Within MACE-MPA-0 (machine-learned potential), chalcopyrite GaAgSe₂ [#122] is found to have a mean atomic volume of 25.8 Å3/atom. In experiments on GaAgSe2 (I-42d), the volume is 24.26 Å³/atom (diffraction). Zn₃Hf₅ [#123] was studied in MACE-MPA-0 (machine-learned potential), where its mean atomic volume equals 19.3 Å3/atom. VTi₂Si₂ [#127] was studied in r2SCAN, where its mean atomic volume equals 14.5 Å3/atom. ordered In₀.₂₅Ga₀.₇₅P₀.₂₅As₀.₇₅ [#160] was studied in HSE06, where its mean atomic volume equals 23.6 Å3/atom. AuPd₈ [#139] was studied in PET-MAD-S 1.6 (machine-learned potential), where its mean atomic volume equals 15.3 Å3/atom. Mg3WN3 [Cmcm] was studied in r2SCAN, where its mean atomic volume equals 11.5 Å3/atom. CdCu₂SiSSe₃ [#8] was studied in PBEsol, where its mean atomic volume equals 21.1 Å3/atom. Ti₃CrZr₂ [#194] was studied in HSE06, where its mean atomic volume equals 18.1 Å3/atom. CaSe [#194] was studied in HSE06, where its mean atomic volume equals 26.6 Å3/atom. PbSnIr₂ [#38] was studied in r2SCAN, where its mean atomic volume equals 20.3 Å3/atom. Sn₂CuCoAgNi₃ [#6] was studied in PET-OMat-S (machine-learned potential), where its mean atomic volume equals 14.1 Å3/atom. Within MEAM (force field), PdCu3 [I4/mmm] is found to have a mean atomic volume of 12.0 Å3/atom. Experiment gives PdCu3 (P4/mmm) a volume of 12.50 Å³/atom (diffraction). Within r2SCAN, Sb₄SiSe₈ [#216] is found to have a mean atomic volume of 29.4 Å3/atom. BeRbF₃ [#19] was studied in PBEsol, where its mean atomic volume equals 16.4 Å3/atom. Within HSE06, Ag₂Nb [#191] is found to have a mean atomic volume of 17.2 Å3/atom. Ti₂SiN [#166] was studied in HSE06, where its mean atomic volume equals 12.3 Å3/atom.